Within GFN1-xTB (tight binding), Ti4C3N (space group Pm-3m, #221) is found to have a longitudinal speed of sound in a polycrystal of 9.283 km/s, a transverse speed of sound in a polycrystal of 5.127 km/s and an elastic Debye temperature of 798.5 K. Within DFT (PBEsol), Hg4CdMgO6 (space group P3m1, #156) is found to have an energy of formation of -0.7 eV/atom. Within DFT (PBEsol), wurtzite AlN (space group P63mc) (+3% uniaxial strain along [11-20]) is found to have a hole mass (harmonic mean over directions) of 0.647 m_e, an energy relative to the unstrained cell of 8.680 meV/atom and a uniaxial stress, positive in tension of 8.811 GPa. Mn4Co3PbO12 (space group R-3, #148) was studied in PBE+U, where its energy of formation equals -1.6 eV/atom. Within DFT-LDA, MoW2NbSe8 (space group P3m1, #156) (external pressure of 4 GPa) is found to have a calculated band gap of 0.0 eV. Within DFT (PBE), ilmenite-type TaLiO3 is found to have a volume of 11 Å³/atom. Experimentally, TaLiO3 (R3c) has a volume of 10.56 Å³/atom (diffraction). Within DFT (PBE), MnDyGe (space group Pnma, #62) is found to have a lattice constant a of 7.030 Å, a lattice constant b of 4.149 Å and a lattice constant c of 7.935 Å. Experimentally, it has a = 7.037, b = 4.094, c = 8.092 Å (diffraction, on the paper's own axes). InTlZn4Sr2 (space group R-3m, #166) was studied in PET-OMAD-S (machine-learned potential), where its volume equals 22 Å³/atom. Within PET-OMAD-S (machine-learned potential), SnGeBi2Te5 (space group P1, #1) (P1-ordered, unlike-pair fraction 56%) is found to have an energy of formation of -0.2 eV/atom. YGe2TaO6 (space group P4/mmm, #123) was studied in MACE-MPA-0 (machine-learned potential), where its energy of formation equals -2.0 eV/atom. AgGaSeTe (space group Fmmm) was studied in DFT (PBEsol), where its volume equals 23 Å³/atom. Within rSCAN, AuGaNBr (space group R3m) (remark: doubtful) is found to have a mean Fermi velocity of 2.448 10⁵ m/s. NiAs-type ScTe (space group P63/mmc) (+3% biaxial strain in the (0001) plane, other dimensions held) was studied in DFT (PBEsol), where its density of states within about 0.2 eV of the Fermi level equals 0.806 states/eV per atom, its energy relative to the unstrained cell equals 17.81 meV/atom and its mean in-plane stress, positive in tension equals 3.577 GPa. NbLaPb2O6 (space group Pmm2, #25) (uniaxial strain ε = -2% along [001]) was studied in DFT (PBEsol) (remark: doubtful), where its hole mass (harmonic mean over directions) equals 0.917 m_e. Within DFT (PBE), In2PAs (space group P-4m2) (+1.5% biaxial strain in the (001) plane) is found to have a strain normal to the (001) plane of -1.663 %. Within r2SCAN meta-GGA, ZrSi2O6 (space group C222) (at 6 GPa) is found to have a longest distance from O to its first shell of neighbours of 1.602 Å and a change in volume of -5.767 %. Within PET-OMat-S (machine-learned potential), Pb3SiSe (space group P3m1) is found to have a lowest optical phonon at the zone centre (negative if imaginary) of 19.08 cm⁻¹. Within r2SCAN+D3(BJ)-ATM, a two-dimensional crystal of SnSTe is found to have a density of states within about 0.2 eV of the Fermi level of 0.275 states/eV per atom and a mean in-plane Young's modulus of the sheet of 32.84 N/m. Within PET-OMat-S (machine-learned potential), Ni9Fe2Mn (space group Cmmm, #65) (-1.5% isotropic strain within the (100) plane) is found to have a volume of 11 Å³/atom. CuLiS (space group P6_3/mmc, #194) (+1% isotropic strain within the (0001) plane) was studied in r2SCAN meta-GGA, where its volume equals 15 Å³/atom. Within DFT (PBEsol), SnGe2CO8 (space group Cmm2, #35) (in the unit cell of SnGe2SiO8) is found to have a mean distance to the nearest neighbour of 1.678 Å and a mean distance from the C site to its 6 nearest neighbours of 1.885 Å. Within PET-MAD-S 1.6 (machine-learned potential), TiPbO4 (space group Cmmm, #65) is found to have a volume of 12 Å³/atom. Within DFT (PBEsol), GaAlIn2O6 (space group R3, #146) (+2.4% isotropic strain within the (0001) plane) is found to have an energy relative to the unstrained cell of 15.07 meV/atom and a mean in-plane stress, positive in tension of 9.064 GPa. Within DFT (PBE), La2Si2O7 (space group Fd-3m, #227) (uniaxial strain ε = -0.8% along [001]) is found to have a calculated smallest direct gap of 3.787 eV. Within MACE-MPA-0 (machine-learned potential), Cd4ZnTe5 (space group Cm) is found to have a lowest optical phonon at the zone centre (negative if imaginary) of 31.28 cm⁻¹. Within DFT (PBE), a two-dimensional crystal of SnBrI (remark: without LO-TO splitting) is found to have a top optical phonon of 149 cm-1. Within r2SCAN meta-GGA, VY2P2O2 (space group P-6m2, #187) (external pressure of 2.5 GPa) is found to have a volume of 17 Å³/atom. CdAl2 (space group P-3m1) was studied in PET-OMat-S (machine-learned potential) (remark: without LO-TO splitting), where its top optical phonon equals 228 cm-1. Within DFT (PBE), CaSO4 (space group F-43m, #216) (uniaxial strain ε = -0.5% along [001]) is found to have an energy relative to the unstrained cell of 0.021 meV/atom and a uniaxial stress, positive in tension of -0.050 GPa. Sn3Ge2C9 (space group R3m, #160) (external pressure of 1 GPa) was studied in vdW-DF2, where its calculated band gap equals 0.0 eV. Within GW (G0W0@PBE), ZrHfO4 (space group P-4m2, #115) (uniaxial strain ε = +1.6% along [110]) is found to have a calculated band gap of 5.7 eV. Within DFT (PBEsol), Nb6BC3 (space group Amm2, #38) is found to have an energy of formation of -0.4 eV/atom.